## Ta3V in Pm, monoclinic, no spin
r2SCAN results
volume: 17 Å³/atom

## Sr2AlS3 in P2, monoclinic
r2SCAN results
volume: 27 Å³/atom

## Mg2Sc2Te5 in Cm, monoclinic
r²SCAN+rVV10 results
volume: 30 Å³/atom

## MnTaNb2S6 in P63/mcm
r²SCAN+rVV10 results
volume: 18 Å³/atom

## MnGeTeO6 in P21/c, monoclinic
r²SCAN+U+rVV10 results
volume: 11 Å³/atom

## InTe in Fm-3m, no spin
r²SCAN+rVV10 results
volume: 30 Å³/atom
expt.: InTe (Fm-3m): volume 29.22 Å³/atom (diffraction)

## MgInN in P2221, orthorhombic
r2SCAN results
volume: 18 Å³/atom

## YMo in P21/c
r2SCAN results
volume: 24 Å³/atom

## Ta2O3 in R-3, rhombohedral
r²SCAN+rVV10 results
volume: 13 Å³/atom

## Fe2SnGe in P3m1
r2SCAN results
volume: 19 Å³/atom

## Nb3N in P-6m2
r2SCAN results
volume: 15 Å³/atom

## ScAs3Se6 in C2/m, monoclinic
r²SCAN+rVV10 results
volume: 24 Å³/atom